YTaO4 in P21 by PBE => ΔHf -3.2 eV/atom; vs measured: YTaO4 (M' monoclinic, P2/c): formation enthalpy -2067 kJ/mol (powder, 298 K, oxide melt solution calorimetry with literature oxide enthalpies)
PtTe in No. 166, (0001) biaxial strain, ε∥ = +1% by PBEsol => cell parameter a 4.002 angstrom, c 19.59 angstrom; vs measured: unstrained PtTe (ZrCl type, R-3m): a = 3.963, c = 19.983 Å (monoclinic structure described in idealised rhombohedral symmetry, hexagonal axes)
zinc-blende indium(III) nitride(110) surface, 14.3 Å thick by RPBE => valence band maximum below the vacuum level 5.0 eV
SrTiGeO5 in No. 14, neutral vacancy on the Sr sublattice (VSr), 32-atom supercell, elemental reference states by MACE-MPA-0 (machine-learned potential) => formation energy E_f 8.9 eV
In2SeS in No. 160 by PBE+D3(BJ) => lowest zone-center optical phonon frequency (negative if imaginary) 41.51 cm^-1
Si2Ge5C in No. 156, neutral C antisite on the Si site (CSi) (next to 4 Ge), cell size N_atoms = 32 by PBE => density of states N(E) averaged over approximately EF ± 0.4 eV 0.121 states/eV per atom
lithium gallium sulfide(10-10) surface in No. 164, 12.2 Å thick by PBE+D3(BJ) => calculated minimum vertical band gap 1.673 eV; vs measured: bulk LiGaS2 (Pna21): band gap 4.15 eV
tetragonal strontium magnesium tungstate by PBEsol => calculated minimum vertical band gap 3.032 eV; vs measured: optical gap 3.6 eV (at room temperature, from the onset of optical absorption)
La2Pd2Cd in No. 127, neutral Cd antisite on the Pd site (CdPd), cell size N_atoms = 30 by PBEsol => density of states N(E) averaged over approximately EF ± 0.4 eV 0.677 states/eV per atom
MgZnTe2 in P3m1, (11-20) surface, 6.7 Å film by GLLB-SC => calculated minimum vertical band gap 3.963 eV
Y2Se3, neutral Se vacancy (6-fold site) in a sheet, 35-atom cell by vdW-DF-C09 => calculated maximum gap around the Fermi energy 1.248 eV, calculated energy separation between the highest filled and lowest empty states 0.828 eV
CaCo2As2(100) surface in No. 139, 4.0 Å thick by PBE => surface formation energy 0.9 J m-2